First-principles data

Calculations on 3C-AlN (uniaxial [001] strain of -2%) with DFT (PBE) yield a volume of 10.6 Å³ per atom. In the lab, unstrained AlN (P63mc) shows a volume of 10.43 Å³/atom (diffraction).
With PET-OMat-S (machine-learned potential), we obtain for TiNi in P4/mmm a volume of 13.6 Å³ per atom. Measurements on TiNi (P21/m) find a volume of 13.64 Å³/atom (diffraction).
Calculations on Hf2SnSiO8 in I-4m2 (+1% biaxial strain in the (001) plane) with r2SCAN meta-GGA yield a volume of 12.0 Å³ per atom.
Calculations on ordered Hf0.5Ti0.5O in R-3m (external pressure of 10 GPa) with DFT (PBEsol) yield a volume of 10.0 Å³ per atom.
Calculations on InB3Al2N6 in P3m1 with DFT-LDA yield a volume of 8.7 Å³ per atom.
Calculations on TiWS2Te2 in P-6m2 (external pressure of 1 GPa) with r2SCAN+rVV10 yield a volume of 21.4 Å³ per atom.
With PET-MAD-S 1.6 (machine-learned potential), we obtain for PtCu2 in C2/m (+1% equibiaxial strain in (001)) a volume of 13.1 Å³ per atom.
With modified Tersoff (force field), we obtain for hexagonal diamond Si in P63/mmc (-0.75% biaxial strain in the (0001) plane) a volume of 19.8 Å³ per atom. Experiment gives unstrained Si (Fd-3m) a volume of 20.02 Å³/atom (diffraction).
With MACE-MPA-0 (machine-learned potential), we obtain for RbAu in Pm-3m (-1.5% equibiaxial strain in (001)) a volume of 35.8 Å³ per atom. Measurements on unstrained RbAu (Pm-3m) find a volume of 34.64 Å³/atom (diffraction).
Calculations on Pb3ZrTi2O9 in Cmmm with MACE-MPA-0 (machine-learned potential) yield a volume of 13.4 Å³ per atom.
Calculations on LaScNb2O8 in C2 with DFT (PBE) yield a volume of 12.7 Å³ per atom.
Calculations on BaCuHfO4 in I4mm with AM05 yield a volume of 13.2 Å³ per atom.
With PET-OMat-S (machine-learned potential), we obtain for ordered Zr0.5Ti0.5O2 in P-4m2 (external pressure of 10 GPa) a volume of 10.3 Å³ per atom.
With DFT (PBE), we obtain for LiGa in Fd-3m a volume of 15.6 Å³ per atom. Measurements on it find a volume of 14.54 Å³/atom (diffraction).
Calculations on L12 Ni3Pt in Pm-3m with PET-OMat-S (machine-learned potential) yield a volume of 12.1 Å³ per atom.
With DFT (PBE), we obtain for Li2TaPO6 in P4/m (external pressure of 4 GPa) a volume of 9.5 Å³ per atom.